Zr₂₄GeO₄₇ (space group P1)
functional: r2SCAN
K0: 190 GPa

KSi18As6 (space group P-31m)
functional: r2SCAN
mean surface energy of the equilibrium morphology: 0.37 J/m^2
surface area fraction of the dominant form on the equilibrium crystal shape: 69 %
flatness of the minimum-surface-energy crystal shape: 4.42
crystal elongation from the Wulff construction: 1
sphericity of the equilibrium crystal shape: 0.64
E_form (5 nm NP): 0.018 eV/atom

γ′-trinickel aluminide, (110) surface
functional: r2SCAN
γ_surf: 2.46 J/m^2

BaSrZrTiN₄ (space group P4mm)
functional: r2SCAN
ΔEf: -1.54 eV/atom

Ba₄Sr₄Ca₄H₅F₁₉ (space group P4̄2m), vacancy on the hydrogen sublattice
functional: the study of a defect (r2SCAN, against HSE06's band edges)
defect formation energy (DFE) with EF at the center of the band gap, under defect-favoring growth conditions: -0.85 eV

CsC₂As (space group Cmcm)
functional: r2SCAN
K0: 42 GPa

CsKSe2 (space group Pmc21)
functional: r2SCAN+rVV10
ΔEf: -1.12 eV/atom

Nb-Pt-Al compound NbPtAl (space group Cmcm)
functional: r2SCAN
atomic volume: 15.7 Å^3/atom

AgAuSe (space group C2/m)
functional: HSE06
calculated bandgap: 1.31 eV

Hf₈Tl₃Pb₃B₄Bi₂ (space group Pmm2), no spin
functional: r2SCAN+rVV10
mass per unit volume: 12.24 g/cm3
cohesive energy per atom: 5.46 eV/atom
electronic DOS g(EF): 0.321 per eV per atom

Si(SO₄)₂ (space group Pnnm)
functional: HSEsol
net magnetic moment μ: 0.00 μ_B/atom

aluminum vanadium oxide Al₃V₃O₈ (space group R3̄m), species: O2
functional: r2SCAN
energy cost of O₂ loss: 9.18 eV per molecule
mass loss as O₂ in the first decomposition step: 13.8 %

CaYSi₂Te₆ (space group R3)
functional: r2SCAN
atomic volume: 33.7 Å^3/atom

gold bismuth antimonide Au₅Bi₂Sb₄ (space group C2/c), (112) surface
functional: r2SCAN+D4
work function φ: 4.61 eV

cesium mercury selenide Cs₂HgSe (space group Fm3̄m)
functional: r2SCAN+rVV10
mass per unit volume: 5.90 g/cm3
cohesive energy per atom: 2.20 eV/atom

CuAl2-type iron digermanide
functional: r2SCAN
mass per unit volume: 7.77 g/cm3
energy above the convex hull of competing phases: 130 meV/atom
cohesive energy per atom: 4.05 eV/atom
electronic DOS g(EF): 0.15 per eV per atom
measured: density 7.7 g/cm³ (tetragonal)

Ga2SeS (space group P321)
functional: optB86b-vdW
calculated bandgap: 1.27 eV

lanthanum aluminum oxide La₃AlO₆ (space group Cmc2₁)
functional: r2SCAN
ΔEf: -3.63 eV/atom

Mg3SiTe (space group R-3m)
functional: r2SCAN+rVV10
atomic volume: 25.8 Å^3/atom

scheelite strontium tungstate (space group I4₁/a)
functional: HSEsol
ΔEf: -2.73 eV/atom
measured: formation enthalpy -1639 kJ/mol (298 K, Barin's thermochemical tables)

copper zinc oxide CuZn₂₃O₂₄ (space group Cmmm)
functional: r2SCANh
calculated bandgap: 2.06 eV

ruthenium vanadium germanide Ru₂VGe (space group Fm3̄m), (211) surface
functional: r2SCAN
γ_surf: 2.15 J/m^2

NiSi₅P₄ (space group I4̄)
functional: HSE06 with spin-orbit coupling
Eg,dir − Eg (HSE06+SOC): 0.63 eV
HSE06 band gap reduction due to spin-orbit coupling: 0.01 eV

La₆GeTe₇ (space group P2₁)
functional: r2SCAN+rVV10
K0: 56 GPa

Cr3BO6 (space group Pnma)
functional: r2SCAN
K0: 220 GPa

Mn-Fe-Os-Ir compound Mn₂FeOs₂Ir (space group Pmma), (100) surface
functional: RPBE
remark: on (100), next to Ir, Mn and Os
RPBE energy barrier for dissociative chemisorption of N₂(g): 1.41 eV

Ca₃Ga₃Ge₂NbO₁₄ (space group P321)
functional: HSE06
ΔEf: -2.41 eV/atom

Cs₂MnAl(CN)₆ (space group Fm3̄m), hydrogen interstitial defect
functional: r2SCAN+rVV10, against HSE06's band edges
EA − EV: 1.89 eV
ionisation energy of the defect's deepest level with respect to the closer band edge: 1.89 eV
formation energy of H_i⁺ at the VBM: 0.98 eV

Ba2Ti3VAs4O2 (space group Cmmm)
functional: r2SCAN
net magnetic moment μ: 0.00 μ_B/atom

Pt-Hg compound Pt₈Hg (space group P3̄m1), (0001) surface
functional: r2SCAN
γ_surf: 1.11 J/m^2

CsLa₄Ni₉ZnGe₁₀ (space group Cc)
functional: r2SCAN
atomic volume: 18.8 Å^3/atom

Re₇CN₂ (space group P6̄m2)
functional: r2SCAN
ΔEf: -0.09 eV/atom